crystal, symmetry, system, functional, result, expt.
HfTaSe3Te, "P3m1, #156", -, rVV10, average volume per atom 25.5 Å3/atom, -
Li4SnSiS6, "P1, #1", uniaxially strained by +3% along [100], HSE06, calculated electronic band gap 3.54 eV, -
CaTl2Se2O8, "R-3m, #166", using the SrTl2Se2O8 cell parameters, HISS+SOC, calculated electronic band gap 5.57 eV, -
TiCo2Al5, "I4/mmm, #139", -, MACE-MPA-0 (machine-learned potential), bulk modulus 126 GPa, -
C10H10FeN4O10, "P-1, #2", under an applied pressure of 1.5 GPa, LDA+U, effective mass of electrons 2.37 m0, -
alpha-Al4SiC4, -, under an applied pressure of 4.5 GPa, HSE06, calculated electronic band gap 1.96 eV, "Al4SiC4 (hexagonal, P63mc) at ambient pressure: band gap = 2.4 eV (single crystal, UV-Vis-NIR transmittance)"
Hf2MnIn, "P4/mmm, #123", -, AM05, calculated electronic band gap 0.00 eV, -
La4PdIrSn8, "Cm, #8", -, PBEsol, heat of formation -0.75 eV per atom, -
Au2InGaS4, P2221, -, MGGAC, direction-averaged hole mass mh (harmonic mean) 0.285 m0, -
In5AlN4P2, "P3m1, #156", -, PET-OMat-S (machine-learned potential), average volume per atom 18.1 Å3/atom, -
Y2CuZn4Ga3, "P-4m2, #115", under biaxial strain of +1% in the (100) plane, SevenNet-0 (machine-learned potential), average volume per atom 18.1 Å3/atom, -
NaV2S2O, "P4/mmm, #123", -, r2SCAN+D3(BJ)-ATM, heat of formation -1.69 eV per atom, -
LaNiRhSn2, "P4/nmm, #129", under biaxial strain of -1.5% in the (001) plane, PBEsol, average volume per atom 20.1 Å3/atom, -
LuZnSn2, "P4/nmm, #129", -, HSE06, heat of formation -0.41 eV per atom, -
Ca4Bi4O8IBr3, "Cm, #8", under biaxial strain of -1% in the (010) plane, r2SCAN, direction-averaged hole mass mh (harmonic mean) 1.764 m0; energy relative to the unstrained structure 1.493 meV per atom; mean biaxial stress (tension positive) -0.971 GPa, -
BaPd2Zn, "Pmmn, #59", -, r2SCAN, calculated electronic band gap 0.00 eV, -